First-principles data

According to r2SCAN meta-GGA, Pd6Ge2Si (P-62m) (remark: doubtful: it includes the strain energy of another functional's geometry) has a formation energy per atom of -0.6 eV atom⁻¹.
At the MACE-MPA-0 (machine-learned potential) level, Sr2Cu2MgO2S2 (I4/mmm) shows a G_Hill of 46.73 GPa, a Young's modulus E in the Hill approximation of 116.4 GPa, a c11 of 164.9 GPa, a c12 of 60.99 GPa, a c13 of 40.26 GPa and a c33 of 101.0 GPa.
At the LAK level, nickel palladium zinc arsenide (NiPdZn2As2) (P-4m2) shows a density of states N(E) averaged over approximately E_F ± 0.4 eV of 0.316 states/eV per atom.
According to TPSSh, Ca2Hf3O8 (C2/m) has a computed bandgap energy of 5.2 eV.
At the HSE06 hybrid DFT level, Ti4Al3 (I4/mmm) (remark: doubtful: it includes the strain energy of another functional's geometry) shows a formation energy per atom of -0.2 eV atom⁻¹.
According to r2SCAN meta-GGA, CrCu2Pd (P4/mmm) has a net spin moment of 1.1 μB/atom.
As measured, unstrained InP (F-43m) has a volume of 25.03 Å³/atom (diffraction). According to r2SCAN meta-GGA, zinc-blende InP (F-43m) (-1.5% biaxial strain in the (110) plane) has a volume of 25 Å3/atom.
At the r²SCAN+D3(BJ)-ATM level, rubidium lithium molybdenum oxide (RbLiMoO4) (I-4) shows a total (electronic + ionic) dielectric constant of 5.